First-principles data

* VNbO4(010) slab in P2_1/c, 7.1 Å film: r²SCAN+D3(BJ) net magnetic moment 0.3 μB/atom
* FeCoB2 in Pmn21, (100) surface, 6.0 Å film: WC net magnetic moment 0.3 μB/atom
* L10 PtFe(110) slab in P4/mmm, 3.8 Å film: PBE net magnetic moment 1.8 μB/atom
* MnHgSSe in P3m1: PBE net magnetic moment 1.2 μB/atom
* Ge2MnTe4 in R3m, free-standing 2D crystal, 2 layers: LDA net magnetic moment 0.4 μB/atom
* rutile VO2(001) slab, 7.1 Å film: RPBE net magnetic moment 0.2 μB/atom
* RhCo(10-10) slab in R-3m, 6.0 Å film: PBEsol net magnetic moment 1.2 μB/atom
* HfCo, (110) film, about 9 Å thick, with Fe for the outermost Hf: PBE net magnetic moment 1.2 μB/atom
* KEuAu2Al2(010) slab in Cm, 4.9 Å film: PBE net magnetic moment 1.2 μB/atom
* TiAlO3 in R3c: HSE03 net magnetic moment 0.2 μB/atom
* bcc Fe(001) slab, 5.7 Å film: PBE net magnetic moment 2.7 μB/atom
* CoAu in P4/mmm: PBE net magnetic moment 0.9 μB/atom
* H4FeO2Cl2 in C2/m, (110) surface, 5.8 Å film: r²SCAN net magnetic moment 0.4 μB/atom
* Ir5CoAl6(010) slab in Cmmm, 19.1 Å film: LDA net magnetic moment 0.0 μB/atom
* CuAl2-type CrSb2(101) slab, 8.6 Å film: LDA net magnetic moment 0.7 μB/atom
* NiFe in P-6m2: r²SCAN+rVV10 net magnetic moment 1.7 μB/atom; vs expt.: Fe0.5Ni0.5 (alloy, Fm-3m): saturation moment per atom 1.65 μB (magnetisation)